First-principles data

formula & space group & experiment & method & remark & result \\
\hline
Cs3PSe4 & Pnma & - & r2SCAN+rVV10 & - & density 4.23 g/cm³; energy above competing phases -46 meV/atom; cohesive energy 3.19 eV/atom \\
SnBa₃S₄ & R3m, #160 & - & r2SCAN with spin-orbit coupling & - & valley splitting of the valence edge in r2SCAN 0.000 meV \\
Ga₁₉Na₆N₁₈ & P3m1, #156 & - & r²SCAN & - & volume 13.9 Å³ per atom \\
ZnNi₂Zr & P6₃/mmc, #194 & - & r²SCAN & - & resistivity at 300 K of a square wire 8 nm wide in r2SCAN 32.0 μΩ cm \\
Hg2WO4 & C2/c & - & r2SCAN+D4 & - & holes' least distance to the next band, among the states near their edge 0.71 eV; hole mass in the lightest direction 0.42 mₑ; hole mass in the heaviest direction 1.18 mₑ; holes' distance to the next band at their edge 0.93 eV \\
FeScCaH₆ & F-43m, #216 & - & r²SCAN & - & largest atomic moment 0.55 μB; magnetisation 0.15 T; size of the spin polarisation at Fermi level 100 %; lead of parallel spins over the best other order 11 meV per magnetic atom \\
CdAgYP₂ & P3m1, #156 & - & r2SCAN+rVV10 & - & energy of formation -0.77 eV per atom \\
alpha-AlAsO₄ & - & - & r²SCAN & without LO-TO splitting & top optical phonon 1027 cm⁻¹ \\
cubic Laves phase Al₂La & - & - & GGA-PBEsol & - & phonon-limited resistivity at 300 K along the best direction 48.93 μΩ cm; ratio of the highest to the lowest resistivity by direction 1.00; phonon-limited resistivity at 77 K by Ziman's formula 8.12 μΩ cm; rise of the phonon-limited resistivity with temperature at 300 K 0.36 % per K; Drude lifetime of the electrons at 300 K 7.2 fs; plasma energy in PBEsol 3.73 eV \\
sulvanite-type TaCu₃Te₄ & - & - & r2SCAN+rVV10 & - & lowest optical vibration at Γ 64 cm⁻¹; highest vibration at Γ, with the longitudinal shift 228 cm⁻¹ \\
2H delafossite CoCuO₂ & - & - & r2SCAN+U & - & net moment 0.00 μB per atom \\
Au3ScBr6 & P312 & - & r²SCAN & - & volume 29.8 Å³ per atom \\
Pt₄CaGe₁₂ & Im-3, #204 & - & r²SCAN & - & net moment 0.00 μB per atom \\
BeLiF₃ & C2/c, #15 & - & r²SCAN & - & electronic permittivity 1.95 \\
CuGeSe2Br & Pmn21 & - & r2SCAN+D4 & - & net moment 0.00 μB per atom \\
rock-salt ZrP & - & volume = 18.30 Å³/atom (diffraction) & r2SCAN+rVV10 & - & volume 18.4 Å³ per atom \\
LiGe & Cmcm, #63 & - & r²SCAN & - & energy of formation -0.24 eV per atom \\
PbSiTe₃ & Cmc2₁, #36 & - & r2SCAN+rVV10 & - & lowest optical vibration at Γ -31 cm⁻¹; highest vibration at Γ, with the longitudinal shift 385 cm⁻¹ \\
Y₂CF₂ & P-3m1, #164 & - & HSE & - & calculated least direct gap 2.14 eV \\
alumotantite (TaAlO₄) & - & - & HSE & - & calculated least direct gap 5.05 eV \\
CrNiLi₂O₄ & P2/m, #10 & - & r2SCAN+U & - & largest atomic moment 2.11 μB; magnetisation 0.68 T; size of the spin polarisation at Fermi level 100 %; lead of parallel spins over the best other order 7 meV per magnetic atom \\
NbTi₂B₂ & P4/mbm, #127 & - & isotropic Eliashberg theory in PBEsol & - & superconducting temperature by isotropic Eliashberg theory 3.6 K \\
Sn₉Cu₈NiMg₉ & P31m, #157 & - & r²SCAN & - & net moment 0.00 μB per atom \\
Sn₂PtNiMg₂ & P-4m2, #115 & - & r²SCAN & - & energy of formation -0.49 eV per atom \\